First-principles data

## Cd4SSeTe2 (space group P3m1)
PET-OMAD-S (machine-learned potential) results
volume: 30.2 Å³/atom

## Cu2RhSn (space group C2/m)
HISS results
volume: 14.3 Å³/atom

## L12 Au3Pt
HSE12 results
volume: 16.9 Å³/atom

## Al2AsGaInSb3 (space group Cm)
HSE results
volume: 23.3 Å³/atom

## Si2V3 (space group P4/mbm)
DFT-LDA results
volume: 12.6 Å³/atom

## Hg2MgPbS4 (space group I-42m)
HISS results
volume: 26.7 Å³/atom

## AuK5O2S (space group P4/mmm)
GGA-PBEsol results
volume: 27.0 Å³/atom

## stibnite S3Sb2 (space group Pnma)
r2SCAN+D3(BJ) results
volume: 24.6 Å³/atom
measured: volume 24.22 Å³/atom (128 K, diffraction)

## BaCdGaPd (space group R3m), +1% [0001] uniaxial strain
GGA-PBEsol results
volume: 25.7 Å³/atom

## ZnGa2SnN4 (space group I-4)
MACE-MPA-0+D3(BJ) (machine-learned potential) results
volume: 12.5 Å³/atom

## LuO3Y (space group P2_1/m)
GGA-PBEsol results
volume: 15.8 Å³/atom

## AgAl7 (space group P4/mmm)
GGA-PBEsol results
volume: 16.3 Å³/atom

## CdCl6Sn (space group R-3)
GGA-PBEsol results
volume: 24.5 Å³/atom

## Mg4O3S5 (space group R3)
r2SCAN+D3(BJ)-ATM results
volume: 14.8 Å³/atom

## AlV (space group P2_1/m)
SevenNet-0 (machine-learned potential) results
volume: 14.3 Å³/atom

## ScTe3Tl (space group Cmc2_1)
r2SCAN+D3(BJ) results
volume: 33.3 Å³/atom

## C2Hf4InP (space group P-6m2)
TM results
volume: 16.1 Å³/atom

## C2GeSc6Si (space group Fm-3m), +0.8% equibiaxial strain in (001)
GGA-PBEsol results
volume: 17.1 Å³/atom

## CrVO4-type AlO4P
r²SCAN results
volume: 9.7 Å³/atom
measured: AlO4P (P3121): volume 12.89 Å³/atom (diffraction)

## Ag2S2Sr (space group I4_1/amd), +1% [110] uniaxial strain
GGA-PBEsol results
volume: 23.0 Å³/atom

## CuLiSe (space group F-43m)
PET-OMat-S (machine-learned potential) results
volume: 16.5 Å³/atom

## BaLaTe2 (space group R-3m), -1% biaxial strain in the (0001) plane
HSEsol+SOC results
volume: 36.3 Å³/atom

## As2In3Sb (space group P3m1)
r2SCAN-L results
volume: 31.0 Å³/atom

## Ba2CuNPt (space group P4/mmm)
GGA-PBEsol results
volume: 24.2 Å³/atom